Computed values

Formula	Symmetry	Case	lab value	Functional	Remark	Result
zinc-blende ZnO	-	-	ZnO (P63mc): highest zone-centre phonon 551.7 cm⁻¹ (single crystal, 10 K, inelastic neutron scattering)	PET-OMat-S (machine-learned potential)	without LO-TO splitting	highest-frequency Γ mode without LO–TO splitting 361 1/cm
InGaPSb	I-4m2	-	-	PBEsol	-	calculated band gap 0.00 eV
ordered In0.5Ga0.5Te	-	nanosheet	-	rev-vdW-DF2	-	electron affinity (EA) 4.07 eV
YTaO4	P21	sheared by +1.12% between the [001] and [010] axes	unstrained YTaO4 (phase not stated): optical gap 5.0 eV (luminescence excitation spectrum)	PBE0@PBE	-	calculated band gap 5.72 eV
Hf3S2Te3Se	-	nanosheet	-	HSE06	doubtful: the step to a band edge, which was taken from another method's bands, may not hold here	calculated band gap 0.54 eV
MnP-type RhGe	-	+2.4% uniaxial deformation along [100], cell otherwise fixed	-	r²SCAN	-	DOS within ~0.2 eV of EF 0.459 states/eV per atom; strain energy Es 8.374 meV atom⁻¹; uniaxial stress σ (positive in tension) 7.328 GPa
Pt3Pd4NiSi8	Pm	-3% uniaxial strain along [100]	-	MACE-MPA-0 (machine-learned potential)	-	strain energy Es 8.233 meV atom⁻¹; uniaxial stress σ (positive in tension) -6.186 GPa
TaSe2	-	nanosheet	-	r²SCAN	-	work function 5.52 eV